DFT results

| Formula | Space group | measured | Theory | Remark | Bulk-to-shear modulus ratio | Longitudinal acoustic velocity [km s⁻¹] | Speed of sound (transverse waves) [km s⁻¹] | Debye velocity [km s⁻¹] | T_Debye [K] | κ_min [W m⁻¹ K⁻¹] |
|---|---|---|---|---|---|---|---|---|---|---|
| SrAg2GaAl | No. 44 | - | r2SCAN | metallic, and in good metals electrons carry most of the heat | 3.19 | 3.84 | 1.80 | 2.03 | 215 | 0.53 |
| TiTaMn2 | No. 123 | - | r2SCAN | metallic, and in good metals electrons carry most of the heat | 2.41 | 5.51 | 2.85 | 3.19 | 398 | 1.1 |
| zircon-type EuCrO4 | - | - | r2SCAN | - | 2.69 | 5.12 | 2.55 | 2.86 | 352 | 0.97 |
| Ca2Rh5SnB2 | No. 127 | - | r2SCAN | metallic, and in good metals electrons carry most of the heat | 2.31 | 5.55 | 2.91 | 3.26 | 397 | 1.1 |
| LaAlTeO6 | P-31c | - | r2SCAN | - | 2.28 | 6.56 | 3.45 | 3.86 | 489 | 1.4 |
| Sr12P5N2 | No. 12 | - | r²SCAN+rVV10 | metallic, and in good metals electrons carry most of the heat | 2.15 | 4.28 | 2.29 | 2.56 | 242 | 0.50 |
| Zr2TiZn3 | P4/mmm | - | r2SCAN | metallic, and in good metals electrons carry most of the heat | 2.15 | 5.28 | 2.83 | 3.16 | 364 | 0.91 |
| ThB2C | R-3m | - | r2SCAN | metallic, and in good metals electrons carry most of the heat | 1.44 | 6.34 | 3.81 | 4.21 | 542 | 1.4 |
| Ca2CoAlO5 | No. 1 | - | r²SCAN+U | - | 2.02 | 7.72 | 4.22 | 4.71 | 616 | 1.7 |
| Ni9Al2Te | P4/mmm | - | r2SCAN | metallic, and in good metals electrons carry most of the heat | 2.15 | 6.01 | 3.22 | 3.59 | 473 | 1.4 |
| Bi2Ge3Te6 | No. 166 | - | r²SCAN+rVV10 | - | 1.43 | 3.20 | 1.93 | 2.13 | 204 | 0.41 |
| BaSeS2 | No. 15 | - | r²SCAN+rVV10 | - | 1.69 | 2.92 | 1.68 | 1.86 | 183 | 0.38 |
| pyrochlore samarium zirconate | - | Debye temperature = 513.3 K (from elastic constants, ultrasonic pulse-echo) | r2SCAN | - | 1.85 | 6.81 | 3.82 | 4.25 | 530 | 1.4 |
| CrZrSe4 | No. 10 | - | r²SCAN+rVV10 | metallic, and in good metals electrons carry most of the heat | 2.03 | 3.47 | 1.89 | 2.11 | 221 | 0.50 |
| Ni2RhGe | No. 69 | - | r2SCAN | metallic, and in good metals electrons carry most of the heat | 2.69 | 5.66 | 2.82 | 3.17 | 410 | 1.2 |
| HfFeCoSn | No. 216 | - | r2SCAN | metallic, and in good metals electrons carry most of the heat | 1.61 | 4.93 | 2.87 | 3.18 | 383 | 0.97 |
| Mg3N2 (magnesium nitride) | No. 206 | - | r2SCAN | - | 1.39 | 9.23 | 5.59 | 6.18 | 798 | 2.1 |
| La2O2S (lanthanum oxysulfide) | No. 194 | - | r2SCAN | - | 2.14 | 5.45 | 2.92 | 3.27 | 358 | 0.85 |
| C34H22N6O14Zn4 | P-1 | - | r²SCAN+rVV10 | - | 3.04 | 5.14 | 2.46 | 2.77 | 385 | 1.2 |
| BaV(PO4)2 | P-1 | - | r²SCAN+U | - | 1.13 | 4.80 | 3.06 | 3.36 | 423 | 1.1 |
| Mn3AlTe6 | No. 6 | - | r²SCAN+rVV10 | metallic, and in good metals electrons carry most of the heat | 2.62 | 2.85 | 1.43 | 1.61 | 157 | 0.34 |
| Ca3RhCu | No. 59 | - | r2SCAN | metallic, and in good metals electrons carry most of the heat | 2.36 | 3.83 | 1.99 | 2.23 | 227 | 0.51 |
| NbCoZn2 | No. 216 | - | r2SCAN | metallic, and in good metals electrons carry most of the heat | 2.83 | 5.11 | 2.50 | 2.81 | 350 | 0.99 |
| RbNbB2O6 | Pmn21 | - | r2SCAN | - | 1.83 | 4.92 | 2.77 | 3.08 | 380 | 1.0 |